Simulation summary

| formula | space group | system | functional | remark | result | measured |
|---|---|---|---|---|---|---|
| Ga₂SbBr | P6̄m2, hexagonal | - | rev-vdW-DF2 | - | heat of formation -0.21 eV/atom | - |
| ordered In₀.₇₅Al₀.₂₅ | P4/mmm, tetragonal | - | DFT-PBE | - | average DOS within approximately ±0.2 eV of the Fermi level 0.476 states/eV per atom; avg. Fermi velocity vF 10.24 10⁵ m/s | - |
| zinc-blende Si₀.₅Ge₀.₅ | F4̄3m, cubic | - | GW (G0W0@PBE) | - | computed Eg 1.02 eV | Si0.5Ge0.5 (alloy, amorphous): optical gap 1.43 eV (film, hydrogenated a-Si,Ge:H, about 50 at.% Ge, magnetron sputtered, Tauc plot) |
| PtTe₂ (platinum ditelluride) | - | two-dimensional crystal | DFT-PBE | - | computed direct band gap 1.030 eV | - |
| Zr₂V₂WRe | C2/m, monoclinic | - | DFT (r2SCAN) | doubtful: it includes the strain energy of another functional's geometry | heat of formation -0.25 eV/atom | - |
| GeSi2N4 | Pm | at 6 GPa | DFT-PBEsol | - | average volume per atom 10.8 Å³/atom | - |
| ordered GeS₀.₅Se₀.₅ | Pmn2₁, orthorhombic | at 3 GPa | GLLB-SC | - | computed Eg 1.32 eV | GeS0.5Se0.5 (alloy, Pnma) at ambient pressure: band gap 1.38 eV (polarised absorption and photoreflectance) |
| beta-MoSi2 | P6222 | +3.6% biaxial strain in the (0001) plane | DFT-PBE | - | average volume per atom 14.2 Å³/atom | unstrained MoSi2 (I4/mmm): volume 13.42 Å³/atom (diffraction) |
| TaNb₂C₃ | R32, rhombohedral | under uniaxial strain of -1.5% in the [0001] direction | DFT-PBEsol | - | length of lattice vector a 5.257 Å; lattice parameter c 8.450 Å; density ρ 9.921 g/cm³; mean nearest-neighbor separation 2.244 Å; shortest Nb nearest-neighbour distance 2.244 Å; largest Nb–ligand distance in the first coordination shell 2.256 Å | - |
| CdSnO₃ (cadmium metastannate) | C2/m, monoclinic | - | DFT-PBEsol | - | length of lattice vector a 11.98 Å; lattice constant b 3.257 Å; lattice parameter c 7.339 Å; density ρ 6.759 g/cm³; mean nearest-neighbor separation 2.058 Å; cell angle beta (conventional cell) 106.6 deg | CdSnO3 (perovskite type, Pnma): density 7.615 g/cm³ (X-ray cell volume) |
| InAlPAs | P3m1, trigonal | under uniaxial strain of +4.5% in the [112̄0] direction | GW (G0W0@PBE) | - | computed direct band gap 0.872 eV | - |
| orthorhombic chromium monoboride | - | biaxial ε∥ = -1.6%, (001) plane | SevenNet-l3i5 (machine-learned potential) | - | average volume per atom 8.2 Å³/atom | unstrained CrB (Cmcm): volume 8.50 Å³/atom (diffraction) |
| ordered AlP₀.₄As₀.₆ | Cm, monoclinic | with the lattice vectors of Ga₅P₂As₃ | HSEsol | - | computed Eg 1.94 eV | - |
| Mg2SnGeO6 | R3 | - | LAK | - | electron effective mass m* 0.33 m0 | - |
| Cs3RbLi2In2Br12 | R3m | - | DFT (r2SCAN) | - | electron effective mass m* 0.60 m0 | - |
| Hf₃Co₂Si₃ | Cmcm, orthorhombic | +2% biaxial (001) strain at constant perpendicular cell length | PET-MAD-S 1.6 (machine-learned potential) | - | E(ε) − E(0) 13.27 meV atom⁻¹; average in-plane stress (tensile positive) 6.850 GPa | - |
| 4H-Cu | P63/mmc | - | SevenNet-l3i5 (machine-learned potential) | - | average volume per atom 11.8 Å³/atom | Cu (Fm-3m): volume 11.81 Å³/atom (diffraction) |
| FePS3 | - | sheet | DFT-PBEsol | - | vacuum work function 5.23 eV | - |
| RuSi | P213 | on the lattice of CoSi | PET-OMAD-S (machine-learned potential) | - | modulus of rigidity (Hill average) 195.0 GPa; E_VRH 523.4 GPa; c11 814.0 GPa; c12 422.1 GPa; c44 194.3 GPa; isotropic Poisson ratio (VRH) 0.342 | - |
| Hf₂PtNiGe₂ | P4̄m2, tetragonal | biaxial ε∥ = +2%, (001) plane | GW (G0W0@PBE) | - | computed Eg 0.75 eV | - |
| MgLuIn3Zn3 | P-4m2 | - | PET-OMat-S (machine-learned potential) | - | minimum optical phonon frequency ω_min at the Γ point (imaginary modes negative) 47.51 cm^-1 | - |
| ScGaY₂N₄ | P4̄2m, tetragonal | - | DFT-PBEsol | - | minimum optical phonon frequency ω_min at the Γ point (imaginary modes negative) 123.2 cm^-1 | - |
| LuPb₂AsSe₆ | P4/mmm, tetragonal | - | revTPSS | - | average DOS within approximately ±0.2 eV of the Fermi level 0.676 states/eV per atom | - |
| ordered Mg₀.₂Zn₀.₈O | R3m, rhombohedral | - | MACE-MPA-0+D3(BJ) (machine-learned potential) | without LO-TO splitting | ω_max(Γ) 566 cm^-1 | - |